DFT results

## monoclinic Ni-In-Bi compound Ni₃In₂Bi₂ (C2/m, no. 12)
DFT-LDA results
cell volume per atom: 18 Å3/atom

## Cd4SeS2Te (Pmm2)
PET-OMat-S (machine-learned potential) results
cell volume per atom: 29 Å3/atom

## tetragonal cesium rubidium tantalum oxide (CsRb₂TaO₈) (I4̄2m, no. 121)
DFT-LDA results
cell volume per atom: 16 Å3/atom

## cubic ordered Mo₀.₇₅W₀.₂₅O₃ (Im3̄m, no. 229)
CHGNet 0.3.0 (machine-learned potential) results
cell volume per atom: 14 Å3/atom

## cubic Cu₂O (red copper oxide) (Pn3̄m, no. 224)
DFT (PBEsol) results
cell volume per atom: 13 Å3/atom
experimental value: volume 12.96 Å³/atom (diffraction)

## emplectite (BiCuS₂)
DFT (PBEsol) results
cell volume per atom: 21 Å3/atom
experimental value: volume 21.85 Å³/atom (diffraction)

## monoclinic ordered Ga₀.₅Al₀.₂₅In₀.₂₅Sb (Pm, no. 6)
DFT-LDA results
cell volume per atom: 29 Å3/atom

## cubic Sr₃AsBr₃ (Pm3̄m, no. 221)
DFT (r2SCAN) results
cell volume per atom: 35 Å3/atom

## orthorhombic PbSnSi₄Ge₆ (C222, no. 21)
PET-OMAD-S (machine-learned potential) results
cell volume per atom: 24 Å3/atom

## hexagonal ordered AlAs₀.₂₅P₀.₇₅ (P6₃mc, no. 186)
PET-OMat-S (machine-learned potential) results
cell volume per atom: 21 Å3/atom

## cubic ordered CdTe₀.₇₅S₀.₂₅ (P4̄3m, no. 215)
DFT (PBE) results
cell volume per atom: 34 Å3/atom

## cristobalite-type germanium(IV) oxide (P4₁2₁2, no. 92)
DFT (PBEsol) results
cell volume per atom: 15 Å3/atom
experimental value: GeO2 (P42/mnm): volume 9.21 Å³/atom (diffraction)

## BaMg2N2 (P2/m)
PET-OMAD-S (machine-learned potential) results
cell volume per atom: 18 Å3/atom

## C54 TiGe2 (Fddd)
DFT-LDA results
cell volume per atom: 15 Å3/atom
experimental value: volume 15.97 Å³/atom (diffraction)

## CsNiCl3-type cesium cadmium tribromide
SevenNet-l3i5+D3(BJ) (machine-learned potential) results
cell volume per atom: 35 Å3/atom
experimental value: CsCdBr3 (P63mc): volume 34.87 Å³/atom (293 K, diffraction)

## cubic Ge₅C₃ (P4̄3m, no. 215)
DFT (r2SCAN) results
cell volume per atom: 14 Å3/atom

## tetragonal ordered MgSi₀.₅Ge₀.₅As₂ (I4̄, no. 82)
DFT (PBEsol) results
cell volume per atom: 24 Å3/atom

## trigonal magnesium lead bromide (MgPb₂Br₆) (P3̄1m, no. 162)
PET-MAD-S 1.6+D3(BJ) (machine-learned potential) results
cell volume per atom: 32 Å3/atom

## trigonal CdSiCTe (P3m1, no. 156)
PET-OMat-S (machine-learned potential) results
cell volume per atom: 23 Å3/atom

## Ni3Sn-type Rh₃Mo
DFT (PBE) results
cell volume per atom: 14 Å3/atom
experimental value: volume 14.02 Å³/atom (diffraction)

## tetragonal Zr-Au compound Zr₂Au (I4/mmm, no. 139)
DFT (PBEsol) results
cell volume per atom: 20 Å3/atom
experimental value: volume 20.52 Å³/atom (diffraction)

## orthorhombic SiP₂ (silicon diphosphide) (Pbam, no. 55)
PBE+D3(BJ) results
cell volume per atom: 19 Å3/atom
experimental value: SiP2 (Pa-3): volume 15.28 Å³/atom (diffraction)

## NaLiCO3 (C2/m)
DFT (PBEsol) results
cell volume per atom: 11 Å3/atom
experimental value: NaLiCO3 (P1): volume 10.78 Å³/atom (295 K, diffraction)

## monoclinic AlCl₃ (aluminium trichloride) (C2/m, no. 12)
r2SCAN+D4 results
cell volume per atom: 22 Å3/atom
experimental value: volume 22.09 Å³/atom (diffraction)

## trigonal indium aluminum gallium arsenide (InAl₄GaAs₆) (P3m1, no. 156)
DFT (PBEsol) results
remark: doubtful
cell volume per atom: 24 Å3/atom

## MgB2 (Cmmm)
DFT (r2SCAN) results
cell volume per atom: 10 Å3/atom
experimental value: MgB2 (P6/mmm): volume 9.68 Å³/atom (diffraction)

## tetragonal Pd₂LaAsP (I4mm, no. 107)
vdW-DF-cx results
cell volume per atom: 18 Å3/atom

## trigonal platinum nickel silicide (PtNi₂Si₆) (P3̄m1, no. 164)
SevenNet-l3i5 (machine-learned potential) results
cell volume per atom: 14 Å3/atom

## diamond cubic Si (Fd-3m)
DFT (PBEsol) results
cell volume per atom: 20 Å3/atom
experimental value: volume 20.02 Å³/atom (298 K, diffraction)

## fcc La (Fm-3m)
r2SCAN+SOC results
cell volume per atom: 37 Å3/atom
experimental value: volume 37.13 Å³/atom (diffraction)

## HfSeS (Cm)
r2SCAN+D3(BJ) results
cell volume per atom: 24 Å3/atom

## orthorhombic C (carbon) (Fmmm, no. 69)
DFT-LDA results
cell volume per atom: 9 Å3/atom
experimental value: volume 8.74 Å³/atom (diffraction)